| crystal | symmetry | case | functional | remark | highest optical phonon frequency at Γ [cm-1] | experimental value |
|---|---|---|---|---|---|---|
| BaSrCdTeO6 | Cm | using the BaSrZnTeO6 cell parameters | r2SCAN | without LO-TO splitting | 808 | - |
| ordered InP0.25Sb0.75 | Amm2 | - | PET-OMAD-S (machine-learned potential) | without LO-TO splitting | 278 | - |
| rock salt indium monoselenide | - | under uniaxial strain of +3% in the [001] direction, other dimensions fixed | HSE06 | without LO-TO splitting | 91 | unstrained InSe (γ (3R), R3m): highest zone-centre phonon 225 cm⁻¹ (single crystal, A1 nonpolar mode, Raman scattering) |
| Ca2PdAuP2 | P-6m2 | - | PBEsol | without LO-TO splitting | 311 | - |
| PNO | P3_2 | - | PBEsol | without LO-TO splitting | 1308 | - |
| Ti4ZnInO2 | P-6m2 | +2.4% (10-10) biaxial strain | PET-OMAD-S (machine-learned potential) | without LO-TO splitting | 515 | - |
| HfZrNiS4 | Cm | +1% (001) biaxial strain | PBEsol | without LO-TO splitting | 384 | - |
| Pt2B | P6_3/mmc | +2.25% (0001) biaxial strain | r2SCAN | without LO-TO splitting | 462 | - |
| NiAuTe | F-43m | - | vdW-DF3-opt1 | without LO-TO splitting | 179 | - |
| CdZn3Se3Te | Pmm2 | under uniaxial strain of +2.4% in the [010] direction, other dimensions fixed | r2SCAN | without LO-TO splitting | 214 | - |
| SrCu2O2 | I4_1/amd | +1.6% uniaxial deformation along [110] | r²SCAN+D4 | without LO-TO splitting | 614 | - |
| KNbO3 | P4mm | - | PBEsol | without LO-TO splitting | 586 | KNbO3 (orthorhombic perovskite, Amm2): highest zone-centre phonon 600 cm⁻¹ (ceramic, 300 K, Raman) |
| HfTeSe | C2/m | +1.5% biaxial strain in the (100) plane, other dimensions held | r²SCAN+D3(BJ) | without LO-TO splitting | 200 | - |
| Mg3SnO | Pm-3m | - | PBEsol | without LO-TO splitting | 322 | - |
| Ti3CoIr2Al6 | Cmmm | - | r2SCAN | without LO-TO splitting | 383 | - |
| HfTiNi2W2 | Imm2 | - | PET-OMat-S (machine-learned potential) | without LO-TO splitting | 296 | - |
| InAl4As4P | R3m | - | PBEsol | without LO-TO splitting | 428 | - |
| SrCaCdAsSb | Cmc21 | -2% uniaxial strain along [100] | r2SCAN | without LO-TO splitting | 218 | - |
| BiTeS | C2/m | +3.6% uniaxial strain along [010], other dimensions held | PBEsol | without LO-TO splitting | 180 | - |
| Zr4CoPd | P4/mmm | - | r2SCAN | without LO-TO splitting | 226 | - |
| AuAg | R-3m | - | PET-OMAD-S (machine-learned potential) | without LO-TO splitting | 167 | - |
| VNb2TaC4 | Pmm2 | - | PBEsol | without LO-TO splitting | 714 | - |
| CN2OS2 | P212121 | at 1 GPa | r²SCAN+D3(BJ) | without LO-TO splitting | 2221 | - |
| indium phosphate | F-43m | - | HSE06 | without LO-TO splitting | 1153 | - |
| Au2AlBSe4 | I-4 | - | PET-MAD-S 1.6 (machine-learned potential) | without LO-TO splitting | 526 | - |
| ordered Cd0.25Zn0.75Se | P-4m2 | +0.75% (110) biaxial strain | CHGNet 0.3.0 (machine-learned potential) | without LO-TO splitting | 187 | - |
| CsAgCdTe2 | I-4m2 | - | PBEsol | without LO-TO splitting | 141 | - |
| VWB2 | Amm2 | at 10 GPa | PET-OMat-S (machine-learned potential) | without LO-TO splitting | 740 | - |
| AsFCl2 | Cm | at 3 GPa | HSE06+D3(BJ) | without LO-TO splitting | 575 | - |
| HfTiN | P4/nmm | - | PBEsol | without LO-TO splitting | 524 | - |
| TiRhAs | F-43m | - | PBEsol | without LO-TO splitting | 257 | - |
| ordered MgSe0.5Te0.5 | P4/mmm | - | MACE-MPA-0 (machine-learned potential) | without LO-TO splitting | 215 | - |